{"compound": "CrB-type NiB", "system": "under 12 GPa", "method": "r2SCAN", "electrical resistivity at 300 K [uOhm cm]": 8, "experiment": "NiB (Cmcm) at ambient pressure: resistivity = 50 μΩ cm (298 K)"}
{"compound": "delta-HfN", "system": "-1.2% isotropic strain within the (110) plane", "method": "PBEsol", "electrical resistivity at 300 K [uOhm cm]": 10, "experiment": "unstrained HfN (Fm-3m): resistivity = 33 μΩ cm (295 K, handbook value)"}
{"compound": "AlB2-type VB2", "space_group": "P6/mmm", "system": "at 5 GPa", "method": "r2SCAN", "electrical resistivity at 300 K [uOhm cm]": 8, "experiment": "VB2 (P6/mmm) at ambient pressure: resistivity = 23 μΩ cm (298 K)"}
{"compound": "CaF2-type AuGa2", "system": "using the AuAl2 cell parameters", "method": "PBEsol", "electrical resistivity at 300 K [uOhm cm]": 9, "experiment": "unstrained AuGa2 (Fm-3m): resistivity = 13 μΩ cm (295 K, quoted from Jan et al.)"}
{"compound": "Mo2CSi", "space_group": "P-6m2, #187", "method": "r2SCAN", "electrical resistivity at 300 K [uOhm cm]": 23}
{"compound": "Ti3AlB", "space_group": "Pm-3m, #221", "method": "r2SCAN", "electrical resistivity at 300 K [uOhm cm]": 43}
{"compound": "face-centered cubic Zr", "method": "PBEsol", "electrical resistivity at 300 K [uOhm cm]": 31, "experiment": "Zr (α hcp, P63/mmc): resistivity = 40 μΩ cm"}
{"compound": "RuTi", "space_group": "Pm-3m, #221", "system": "using the RuAl cell parameters", "method": "r2SCAN", "electrical resistivity at 300 K [uOhm cm]": 4}